Crystal	Space group	measured	Method	Atomic volume [A^3/atom]
rubidium calcium arsenide (RbCaAs)	P4/nmm	-	r2SCANh	35.0
LaNi3Al5 intermetallic	P4mm	-	PBE	16.0
beryllium niobium bromide (BeNbBr6)	P1	-	r2SCAN+rVV10	26.9
CsZnAs	P4/nmm	-	r2SCAN+rVV10	27.5
AgPS3	C2/m	volume = 21.13 Å³/atom (diffraction)	r2SCANh	22.3
KAu3Ga2 intermetallic	P6/mmm	-	r2SCAN	21.4
LiMn2N2	I4/mmm	-	r2SCAN	10.5
VNa2SiO5	P4/nmm	-	r2SCAN	11.6